Computed values

Zr2N2Se (space group P63/mmc) by r2SCAN → average Bader volume of Zr 11.5 Å^3, average Bader volume of N 13.7 Å^3, average Bader volume of Se 26.2 Å^3
Zr2IrSi2 (space group P4/mbm) by r2SCAN → formation energy -1.10 eV/atom
Y2NiPt (space group P21/m) by r2SCAN → real relative permittivity (n² − k²) at 633 nm -2.1, imaginary part of the relative permittivity at 633 nm 18
LiTlZnTe₂ (space group No. 12) by r2SCAN+rVV10 → electron effective mass at 9° from c* 0.26 m_e, effective electron mass in the b direction 0.41 m_e, effective mass m_n* for electrons 9° away from the a axis 1.2 m_e
TlCuScBr6 (space group C2) by r2SCAN+rVV10 → average volume per atom 30.8 Å³ per atom
Ca₃Ni₆Pd₂Pt (space group No. 166) by r2SCAN → Fermi-level DOS projected onto Ca 3d orbitals (per eV per Ca atom) 0.13, Fermi-level DOS projected onto Ni 3d orbitals (per eV per Ni atom) 0.76, Fermi-level DOS projected onto Pd 4d orbitals (per eV per Pd atom) 0.25, Fermi-level DOS projected onto Pt 5d orbitals (per eV per Pt atom) 0.20
SmCo₃Ga₂ (space group No. 191) by r2SCAN → occupation n_4p per Ga atom 2.4, band center ε_4p − E_F of occupied Ga states -3.55 eV
NaZn₄Sb₃ (space group No. 194) by r2SCAN → ratio of absorption cross-section to particle volume for a small sphere suspended in water at wavelengths of 400 to 700 nm 5.2 μm²/μm³, ratio of absorption cross-section to particle volume for a small sphere suspended in water at wavelengths of 700 to 1350 nm 1.1 μm²/μm³
Tl3Ce3FeSe8 (space group R-3m) by r2SCAN+rVV10 → shortest Fe–Se bond length 2.67 Å, shortest Ce–Se bond length 2.91 Å, shortest Tl–Se bond length 3.25 Å
SrPuO₂(TeO₃)₂ (space group No. 12) by r2SCAN+rVV10 shifted to the HSE06 gap → direct absorption edge (α = 1 μm⁻¹) 3.02 eV, calculated absorption edge offset above E_g 0.05 eV, direct absorption edge (α = 10 μm⁻¹) 4.01 eV, α_direct at λ = 589 nm 0.00 per μm, photovoltaic efficiency limit of a 0.5 μm film from direct optical transitions 3.5 %
Rb2GeTe2Se (space group C2/m) by r2SCAN+rVV10 → E_hull 15 meV/atom, atomization energy per atom 3.08 eV/atom, density ρ 4.15 g/cm^3, energy of formation including the spin-orbit interaction -0.838 eV/atom
ThHfFe₂H₆ (space group No. 166) by r2SCAN → formation energy -0.38 eV/atom
CuPt-ordered GaAs₀.₅P₀.₅ by r2SCAN → m_e* 0.17 m_e
ZnNiAs₂O₇ (space group No. 14) by r2SCAN+U → occupation n_4p per As atom 1.2, band center ε_4p − E_VBM of occupied As states -5.24 eV, occupation n_2p per O atom 5.1, band center ε_2p − E_VBM of occupied O states -2.94 eV
Cu₃V₄S₈ (space group No. 8) by HSE06 → calculated band-gap energy 0.68 eV
C3H9AlO9 (space group R-3) by HSE06 → calculated minimum direct band gap 7.14 eV, calculated E_g (with SOC) 7.06 eV
Cu₂MnSnTe₂S₂ (space group No. 5), recoil-free γ-ray resonance absorption by tin-119 by r2SCAN → isomeric shift of Sn referred to CaSnO₃ or SnO₂ 1.95 mm/s, quadrupolar splitting for Sn 0.40 mm/s, Sn-site V_zz -4.58 ×10²¹ V/m², η_Q(Sn) 0.52
Y2ScSi2 (space group P4/mbm) by r2SCAN (remark: metallic, and in good metals electrons carry most of the heat) → Pugh's ratio B/G 1.31, longitudinal wave speed c_L 6.48 km/s, shear sound velocity 3.99 km/s, average acoustic velocity 4.40 km/s, Debye temperature (Θ_D) 465 K, amorphous limit of the lattice thermal conductivity 1.0 W/(m K)
Mg₈IrBi₂ (space group No. 12) by r2SCAN → interband ε_2 at 0.5 eV 43, interband ε_2 at 0.75 eV 35, interband ε_2 at 1 eV 30, interband ε_2 at 1.25 eV 29, interband ε_2 at 1.5 eV 28, interband ε_2 at 2 eV 27
KCuF3 (space group P4/mbm) by r2SCAN+U → magnetic moment 0.00 μ_B/atom
vacancy-ordered double perovskite K2PdCl6 (space group Fm-3m) by r2SCAN → m_e* 0.72 m_e
NaAlSiO₄ (space group No. 29) by r2SCAN → average volume per atom 13.2 Å³ per atom [experiment: volume 13.26 Å³/atom (diffraction)]
BaCuP₂ (space group No. 10) by r2SCAN → avg. Im ε_inter for λ from 800 to 2500 nm 12
MnCo₂Ni₈ (space group No. 12) by r2SCAN → elastic modulus c44 155 GPa, elastic modulus c55 71.8 GPa, elastic modulus c66 144 GPa, elastic modulus c15 -26.8 GPa, elastic modulus c25 -10.0 GPa, elastic modulus c35 30.5 GPa
Ba₂Mg₁₇ (space group No. 166) by r2SCAN → bare plasma frequency ω_pl 3.28 eV, root-mean-square Fermi velocity 4.45 ×10⁵ m/s, resistivity–mean free path product (ρλ) 22.0 ×10⁻¹⁶ Ω m², ω_p,min 3.15 eV, maximum plasma energy ħω_p 3.53 eV, ρλ product along the best axis 19.5 ×10⁻¹⁶ Ω m²
MgPd₈Al₂ (space group No. 71) by r2SCAN → interband ε_2 at 0.5 eV 78, interband ε_2 at 0.75 eV 65, interband ε_2 at 1 eV 37, interband ε_2 at 1.25 eV 27, interband ε_2 at 1.5 eV 24, interband ε_2 at 2 eV 18
CaMg₁₄CrO₁₆ (space group No. 47) by r2SCAN+U → formation energy -2.93 eV/atom
Fr2H2Po (space group C2/c) by HSE06 → calculated band-gap energy 2.65 eV
Sr₂NF (space group No. 160) by r2SCAN → shortest Sr–N bond length 2.55 Å, shortest Sr–F bond length 2.74 Å
Y6SnTe5 (space group C2/m) by r2SCAN+rVV10 → ρλ figure of merit along the worst transport axis 21.2 ×10⁻¹⁶ Ω m²
Sc₂Pt (space group No. 62) by r2SCAN → colour parameter L* 75, a* value 1, color parameter b* 12, C* value in CIELAB color space 12
Y₂PdPt (space group No. 123) by r2SCAN → shortest Y–Pd bond length 3.02 Å, shortest Y–Pt bond length 3.02 Å